Computed values

GaB5N5P [P3m1, no. 156] | GFN1-xTB (tight binding) (remark: without LO-TO splitting) | highest-frequency Γ mode without LO–TO splitting: 1112 cm-1
Mo2Fe2NiSi4 [P3m1, no. 156] | MACE-MPA-0 (machine-learned potential) (remark: without LO-TO splitting) | highest-frequency Γ mode without LO–TO splitting: 274 cm-1
hcp Zr, (10-10)-plane biaxial strain: +1% | GGA-PBE (remark: without LO-TO splitting) | highest-frequency Γ mode without LO–TO splitting: 142 cm-1
WS2 [P63/mmc, no. 194], +4.5% [1-100] uniaxial strain | LDA (remark: without LO-TO splitting) | highest-frequency Γ mode without LO–TO splitting: 434 cm-1; vs expt.: WS2 (P63/mmc): highest zone-centre phonon 438 cm⁻¹ (at 300 K, by infrared reflectance, on a pressed pellet)
Fe2MnPtNi4 [Pmm2, no. 25] | PET-OMat-S (machine-learned potential) (remark: not the ground state; without LO-TO splitting) | highest-frequency Γ mode without LO–TO splitting: 271 cm-1
Co2Si [Fm-3m] | GGA-PBE (remark: without LO-TO splitting) | highest-frequency Γ mode without LO–TO splitting: 414 cm-1
ordered Ba0.5Sr0.5TiO3 [P4/mmm, no. 123], +1.5% [001] uniaxial strain | rigid-ion Morse (force field) (remark: without LO-TO splitting) | highest-frequency Γ mode without LO–TO splitting: 694 cm-1
MgSiAs2 [Pna21, no. 33] | SevenNet-l3i5 (machine-learned potential) (remark: without LO-TO splitting) | highest-frequency Γ mode without LO–TO splitting: 360 cm-1
ScGa3O6 [R3, no. 146] | MACE-MPA-0+D3(BJ) (machine-learned potential) (remark: without LO-TO splitting) | highest-frequency Γ mode without LO–TO splitting: 655 cm-1
ordered Ga0.5Al0.5As0.5Sb0.5 [C2/m, no. 12] | PET-OMAD-S (machine-learned potential) (remark: without LO-TO splitting) | highest-frequency Γ mode without LO–TO splitting: 202 cm-1
ordered CdTe0.5Se0.5 [P-4m2, no. 115], (001)-plane biaxial strain: -3% | GGA-PBE (remark: without LO-TO splitting) | highest-frequency Γ mode without LO–TO splitting: 159 cm-1
Bi2TiAlO6 [R3, no. 146] | SevenNet-l3i5 (machine-learned potential) (remark: without LO-TO splitting) | highest-frequency Γ mode without LO–TO splitting: 661 cm-1